Simulation summary

Calculations on PdRuTi4 (P4/mmm, #123) with HSE06 yield a min. optical phonon freq. at Γ (imag. as negative) of 106.8 cm⁻¹.

Calculations on In2SbSe (P4/mmm, #123) (in the In2SbTe lattice) with PET-OMAD-S (machine-learned potential) yield a min. optical phonon freq. at Γ (imag. as negative) of -39.81 cm⁻¹.

With PBEsol, we obtain for hexagonal tantalum disilicide a min. optical phonon freq. at Γ (imag. as negative) of 107.3 cm⁻¹.

Calculations on ZrZnN2 (I-42d, #122) with r2SCAN yield a min. optical phonon freq. at Γ (imag. as negative) of 148.1 cm⁻¹, an average lattice thermal conductivity at room temperature of 19.82 W m⁻¹ K⁻¹, a κ_L (⊥ c, 300 K) of 19.18 W m⁻¹ K⁻¹, a c-axis lattice thermal conductivity at room temperature of 21.11 W m⁻¹ K⁻¹ and an average lattice thermal conductivity of the isotopically pure crystal at room temperature of 20.86 W m⁻¹ K⁻¹.

With HSE06, we obtain for CuZr4Hf (P4/mmm, #123) a min. optical phonon freq. at Γ (imag. as negative) of 69.19 cm⁻¹.

With vdW-DF-cx, we obtain for TiPbF6 (Fm-3m, #225) (in the CaTiF6 lattice) a min. optical phonon freq. at Γ (imag. as negative) of -146.9 cm⁻¹.

With N12, we obtain for CuKS (Cmcm, #63) a min. optical phonon freq. at Γ (imag. as negative) of 73.01 cm⁻¹.

With optB86b-vdW, we obtain for B2NP (P-4m2, #115) (4 GPa) a min. optical phonon freq. at Γ (imag. as negative) of 409.1 cm⁻¹.

Calculations on omega-niobium (ε_[1-100] = +1.5%, uniaxial) with PBEsol yield a min. optical phonon freq. at Γ (imag. as negative) of -170.9 cm⁻¹.

Calculations on PtNb3Hf2 (R-3m, #166) with HSEsol yield a min. optical phonon freq. at Γ (imag. as negative) of 95.16 cm⁻¹.

With r2SCAN, we obtain for YAlO3 (yttrium orthoaluminate) (Pnma, #62) (ε_[100] = +1.2%, uniaxial) a min. optical phonon freq. at Γ (imag. as negative) of 131.1 cm⁻¹, an average high-frequency dielectric constant of 3.837 and a long-wavelength refractive index n_∞ averaged over polarisation directions of 1.959. Experiment gives unstrained YAlO3 (orthorhombic distorted perovskite (Pbnm), Pnma) an electronic permittivity of 3.677 (single crystal, along a, 300 K, spectroscopic ellipsometry). Experiment gives unstrained YAlO3 (orthorhombic, Pnma) a refractive index of 1.938 (single crystal, at 589 nm, birefringent).

With r²SCAN+D3(BJ), we obtain for GeCl3 (R-3) (on the lattice of SiCl3) a min. optical phonon freq. at Γ (imag. as negative) of 41.13 cm⁻¹.

With r2SCAN, we obtain for KInS (P21/m) (+3% biaxial strain in the (001) plane, other dimensions held) a min. optical phonon freq. at Γ (imag. as negative) of 47.10 cm⁻¹, an average high-frequency dielectric constant of 5.484 and a long-wavelength refractive index n_∞ averaged over polarisation directions of 2.342.

Calculations on BaO2 (barium peroxide) (Cmcm, #63) (uniaxial [010] strain of -3.6%, laterally clamped) with PBEsol yield a min. optical phonon freq. at Γ (imag. as negative) of 91.93 cm⁻¹, an average high-frequency dielectric constant of 3.268 and a long-wavelength refractive index n_∞ averaged over polarisation directions of 1.808. When unstrained BaO2 (I4/mmm) is measured, the refractive index is 1.85 (at 589 nm, greatest principal value).

With PBEsol, we obtain for PtSi3C3Sn (Pm, #6) a min. optical phonon freq. at Γ (imag. as negative) of 81.09 cm⁻¹.

With PBEsol, we obtain for GaAlCaSe4 (Ama2, #40) a min. optical phonon freq. at Γ (imag. as negative) of 44.45 cm⁻¹, an average high-frequency dielectric constant of 6.859 and a long-wavelength refractive index n_∞ averaged over polarisation directions of 2.619.